Calculated properties

| compound | symmetry | system | theory | remark | calculated widest DOS gap near the Fermi level E_F [eV] | calculated E_gap (HOMO-LUMO) [eV] | experiment |
|---|---|---|---|---|---|---|---|
| ScGe2SbTe5 | P3m1, no. 156 | Mg-on-Sc substitution (Mg(Sc)), on 1 of 4 sublattice sites | rev-vdW-DF2 | - | 0.349 | 0.000 | - |
| LaLuO3 | Pnma | - | HSE06 hybrid DFT | - | 6.402 | 6.402 | optical gap = 5.6 eV (perovskite) |
| In2AlN3 | Imm2, no. 44 | neutral antisite Al on the In sublattice (Al(In)), 30-atom supercell | HSE06@PBE | - | 1.727 | 1.727 | - |
| GaAl5P3As3 | P3m1 | - | DFT-LDA | - | 1.122 | 1.122 | - |
| ordered W0.5Mo0.5O3 | P4cc, no. 103 | Ta-on-Mo substitution (Ta(Mo)), on 1 of 4 sublattice sites | r2SCAN meta-GGA | doubtful: the moment doesn't fit the electron count, so bands are partly filled on this k-mesh | 0.429 | 0.000 | - |
| GaAl2N3 | Cm, no. 8 | - | RPBE | - | 3.304 | 3.304 | GaAl2N3 (alloy, P63mc): band gap = 4.87 eV (film, optical transmittance and reflectance) |
| Cd5S2SeTe2 | Cm, no. 8 | Cl-on-S substitution (Cl(S)) (site 2 of 2), on 1 of 6 sublattice sites | HSE06 hybrid DFT | - | 0.733 | 0.000 | - |
| Li2ZnCl4 | I4_1/amd, no. 141 | - | PBE0 | - | 6.640 | 6.640 | - |